First-principles data

r2SCAN run on Cs2CdZrSe4 (Fddd) finished: calculated Kane energy EP of the lowest direct interband transition = 0.01 eV
r2SCAN run on InNa3SiS4 (P2_1, No. 4) finished: ρ = 2.55 g/cm^3, decomposition energy ΔEd (compound minus competing phases) = 72 meV/atom, cohesive energy Ec = 3.52 eV per atom
r2SCAN run on CaPdH (P213) finished: magnetization M = 0.00 μB per atom
r2SCAN, of the electrons alone, at long wavelengths run on Sc2O3 (scandia) (R-3c, No. 167) finished: real part of the refractive index = 2.096, linear birefringence = 0.073; vs observed: Sc2O3 (cubic, Ia-3): refractive index = 1.9943 (at 589 nm)
HSE06 run on Sc2BaF8 (Amm2, No. 38) finished: calculated electronic band gap = 8.54 eV
r2SCAN+rVV10 run on BaBr2F (C2/c, No. 15) finished: calculated electronic band gap = 2.33 eV
r2SCAN run on Zn3(BO3)2 (zinc orthoborate) (Pnnm, No. 58) finished: electron density-of-states effective mass = 0.40 mₑ, minimum directional electron effective mass = 0.35 mₑ, largest principal value of the conduction-band effective mass tensor = 0.44 mₑ, vertical energy gap from the conduction band edge to the next band up = 1.61 eV, hole density-of-states effective mass = 1.93 mₑ, lowest hole effective mass in any crystal direction = 0.75 mₑ
G0W0 from r2SCAN (with r2SCAN's spin-orbit coupling added) run on LiNa2I5 (P-3m1, No. 164) finished: calculated smallest direct gap from G0W0 with spin-orbit coupling = 3.14 eV, calculated minimum direct gap minus fundamental gap from G0W0 with spin-orbit coupling = 0.00 eV
rev-vdW-DF2 run on Ga3Pt2 (P-3m1, No. 164) finished: ρ = 11.87 g/cm^3, DOS(EF) = 0.218 per eV per atom
r2SCAN+rVV10 run on Ba2Pt2I (P63/mmc) finished: ρ = 7.94 g/cm^3, decomposition energy ΔEd (compound minus competing phases) = -9 meV/atom, cohesive energy Ec = 4.88 eV per atom, DOS(EF) = 0.63 per eV per atom
r2SCAN run on K3VO4 (tripotassium vanadate) (I-42m, No. 121) finished: atomic volume = 18.5 Å^3/atom; vs observed: volume = 17.82 Å³/atom (diffraction)
PBEsol run on Sc3Li2O5 (C2/m, No. 12) finished: magnetization M = 0.00 μB per atom
the Bethe-Salpeter equation (on r2SCAN's bands) run on H3OGeCl3 (R3, No. 146) finished: Bethe-Salpeter binding energy Eb of the first singlet exciton = 0.914 eV, E(first bright exciton) − E(S1) = 0.000 meV, total oscillator strength f_tot of the first bright exciton = 3.14 per nm³, exciton singlet–triplet splitting = 874.2 meV
r2SCAN run on A-type praseodymium sesquioxide (P-3m1, No. 164) finished: clamped-ion dielectric permittivity ε(∞) = 4.42, min ω_opt(Γ) = 106 cm-1, highest Γ-point phonon frequency including LO–TO splitting = 581 cm-1, average polar-mode frequency ⟨ω⟩ = 215 cm-1
Boltzmann equation in PET-MAD, on a structure that the potential relaxed and DFT didn't run on ThCoBi (F-43m), temperature: 300 finished: κC/(κP + κC) at 300 K (phonon BTE, ML potential) = 4 %, relative contribution of four-phonon processes to the scattering of heat-carrying modes at 300 K, from the Boltzmann transport equation with a machine-learned potential = 13 %, MLIP-BTE mean free path Λ50 at 50% thermal conductivity accumulation at 300 K = 14.5 nm
PBEsol, quasi-harmonic to first order run on Sn3Zr5Si (P6_3/mcm, No. 193) finished: direction-averaged linear CTE at 300 K from PBEsol = 8.4 ppm/°C, average linear thermal expansion coefficient from 300 to 1000 K calculated with PBEsol = 8.9 ppm/°C, mode-averaged Grüneisen parameter at 300 K calculated with the PBEsol functional = 1.58, thermal pressure coefficient αK_T at 300 K (PBEsol) = 3.01 MPa/K
r2SCAN run on NiTiHf (Ima2, No. 46) finished: calculated electronic band gap = 0.00 eV
r2SCAN run on Cs2Rb2N9Br (Pn-3, No. 201) finished: magnetization M = 0.00 μB per atom
r2SCAN run on VMoFe (I4mm) finished: formation energy = 0.07 eV per atom
r2SCAN run on Ti3Mo2Si3C (P63/mcm) finished: ρ = 5.88 g/cm^3, decomposition energy ΔEd (compound minus competing phases) = -30 meV/atom, cohesive energy Ec = 5.98 eV per atom, DOS(EF) = 0.50 per eV per atom
linear response in PBEsol run on TlTe (thallium monotelluride) (Fm-3m, No. 225) finished: λ = 0.80
HSE06 run on KRbI2 (Fm-3m, No. 225) finished: calculated electronic band gap = 4.47 eV
r2SCAN run on PrAlO3 (praseodymium aluminate) (R-3c, No. 167) finished: orientation-averaged dn/dp = 0.47 10⁻³ per GPa, maximum stress-optic constant C = 10.8 per TPa, maximum acousto-optic figure of merit M2 for longitudinal waves = 1.10 10⁻¹⁵ s³/kg, Brillouin figure (n⁷p²/ρv)_max = 113 10⁻⁹ m² s/kg
phonons alone in PBEsol, at 300 K run on L12 Ir3Zr (Pm-3m, No. 221) finished: 300 K mean free path of conduction electrons = 10.3 nm
Boltzmann equation in r2SCAN run on Na2CrO4 (disodium chromate) (R-3, No. 148), temperature: 300 finished: average frequency-normalised phonon linewidth at 300 K (Boltzmann transport, r2SCAN) = 17.3 %
r2SCAN+rVV10 run on La3Ca2Ge3 (P6_3/mcm, No. 193) finished: magnetization M = 0.12 μB per atom
r2SCAN+rVV10 run on KP7 (P2_1/m, No. 11) finished: formation energy = -0.20 eV per atom
r2SCAN+rVV10 run on CdNa2Cl4 (Pbam, No. 55) finished: formation energy = -1.84 eV per atom
r2SCAN run on Tl3Ba (P6_3/mmc, No. 194) finished: magnetization M = 0.00 μB per atom
r2SCAN+rVV10 run on Hf3AlN (Cmcm) finished: ρ = 11.61 g/cm^3, decomposition energy ΔEd (compound minus competing phases) = -33 meV/atom, cohesive energy Ec = 6.80 eV per atom, DOS(EF) = 0.46 per eV per atom; vs observed: Hf3AlN (phase not stated): density = 11.2 g/cm³ (ceramic)
r2SCAN run on Al3ScN4 (Pmn2_1, No. 31) finished: formation energy = -1.67 eV per atom
HSE06 run on scheelite-type PWO finished: calculated electronic band gap = 4.43 eV; vs observed: optical gap = 4.2 eV (room-temperature reflectance maximum)